Calculated properties

Y2CSe [R-3m] by HSE06, on the structure from r2SCAN, of the electrons alone, at long wavelengths → Δn (HSE06) 0.278, refractive index from the HSE06 hybrid functional 3.369
LuAgZnS3 [R3m] by r2SCAN, at 0 K, by one route → spontaneous polarisation 5.1 μC/cm²
Bi2GeTeSe3 [R3m] by r2SCAN+rVV10 → theoretical density 7.17 g/cm3, decomposition energy ΔEd (compound minus competing phases) 44 meV per atom, cohesive energy per atom 3.13 eV atom⁻¹
MgRh6P4 [P-6m2] by r²SCAN → total magnetic moment per atom 0.00 μB/atom
P2O5 [P321] by a learned potential, on a structure that the potential relaxed and DFT didn't → volume after relaxation with a machine-learning interatomic potential instead of DFT 12.39 Å³/atom, formation energy from a machine-learning potential on its own relaxed structure without DFT relaxation -2.185 eV atom⁻¹, machine-learned force field energy above the hull of competing phases (MLFF-optimised geometry, not optimised by DFT) 72 meV per atom; vs experiment: P2O5 (Pnma): volume = 11.50 Å³/atom (233 K, diffraction); P4O10 (phase not stated): formation enthalpy = -3096 kJ/mol (298 K)
ScRh3B2 [P-62m] by r²SCAN → theoretical density 8.28 g/cm3, decomposition energy ΔEd (compound minus competing phases) 21 meV per atom, cohesive energy per atom 6.17 eV atom⁻¹, density of states at the Fermi energy 0.38 per eV per atom
CaIn5Sn2 [I4/mmm] by GGA-PBE → total magnetic moment per atom 0.00 μB/atom
LiNi2FeO6 [R-3] by r2SCAN+U (remark: the magnetic order is undecided) → total magnetic moment per atom 0.00 μB/atom
Ca4MgRh6Sb6 [Im-3m] by a learned potential, Reuss's bound at 300 K, on a structure that the potential relaxed and DFT didn't → Reuss bulk modulus at 300 K from a machine-learning interatomic potential 88.3 GPa
Sr2(CO3)(SeO3) [Pm] by GGA-PBEsol → E_f -2.15 eV atom⁻¹
Na3Sn [Fm-3m] by r²SCAN → theoretical density 2.82 g/cm3, decomposition energy ΔEd (compound minus competing phases) 45 meV per atom, cohesive energy per atom 1.81 eV atom⁻¹, density of states at the Fermi energy 0.66 per eV per atom
TiBr2Cl4 [P1] by r2SCAN+rVV10 → theoretical Kane energy EP of the lowest direct interband transition 1.72 eV
Rb2TlBiF6 [Fm-3m] by HSE → theoretical minimum direct band gap 3.87 eV
Y2Co3Al9 [Cmcm] by r²SCAN → theoretical density 4.58 g/cm3, decomposition energy ΔEd (compound minus competing phases) -5 meV per atom, cohesive energy per atom 4.45 eV atom⁻¹, density of states at the Fermi energy 0.41 per eV per atom
PdB [Cmcm] by r²SCAN → cell volume per atom 10.4 Å³/atom
BaSnO2 [C2/c] by r²SCAN → E_f -2.14 eV atom⁻¹
TlInPb2 [R-3m] by anisotropic Eliashberg theory in PBEsol → Tc obtained by solving the anisotropic Eliashberg equations 3.5 K
ErSI [R-3m], temperature: 300 by Boltzmann equation in r2SCAN+rVV10 → average κL at 300 K (BTE, r2SCAN) 1.94 W m-1 K-1, smallest eigenvalue of the κL tensor at 300 K (r2SCAN-BTE) 0.61 W m-1 K-1, maximum-to-minimum directional phonon thermal conductivity ratio at 300 K from vdW-corrected r²SCAN 4.3, r2SCAN+vdW average phonon linewidth-to-frequency ratio at 300 K 1.9 %, fraction of the phonon thermal conductivity carried by interband tunneling at 300 K (r2SCAN BTE) 3 %
Lu3Mg3RhPd2 [P-62m], wavelength: 633, thickness: 10 by PBE, from the optical spectrum → free-carrier plasma frequency ωp 3.33 eV
Hf3ZrSn2C2 [P3m1] by r²SCAN → theoretical density 10.53 g/cm3, decomposition energy ΔEd (compound minus competing phases) 14 meV per atom, cohesive energy per atom 6.66 eV atom⁻¹, density of states at the Fermi energy 0.37 per eV per atom
SnS [C2/m] by a calculation of effective masses (r2SCAN on HSE06+D3's structure, without spin-orbit coupling) → effective hole mass mh* along the direction of smallest mass 0.15 m0, mh* along the heaviest direction 0.54 m0, energy separation between the highest and second-highest valence bands at the VBM k-point 0.71 eV, minimum interband spacing to the next-higher band over near-edge electron states 2.44 eV, minimum splitting between the top two valence bands near the VBM 0.52 eV; vs experiment: SnS (orthorhombic, Pnma): hole mass = 0.95 m_e (density-of-states)
SrTlSn [P63mc] by r²SCAN → lowest principal resistivity ρ_min at 300 K (phonon scattering only) 36.16 micro-ohm cm, resistivity anisotropy ρ_max/ρ_min 3.11, phonon contribution to the resistivity at 77 K (Ziman formula, r2SCAN meta-GGA) 15.76 micro-ohm cm, temperature coefficient of the phonon-limited resistivity at 300 K in r2SCAN 0.337 % per K, electron transport lifetime τtr at 300 K (Drude model, r2SCAN) 6.1 fs, intraband plasma energy at the r2SCAN level 3.48 eV
AlWO4 [C2/m] by r2SCAN+U → E_f -2.67 eV atom⁻¹
KBi [P4/mmm] by vdW-DF-cx → theoretical density 5.98 g/cm3, decomposition energy ΔEd (compound minus competing phases) 17 meV per atom, density of states at the Fermi energy 0.39 per eV per atom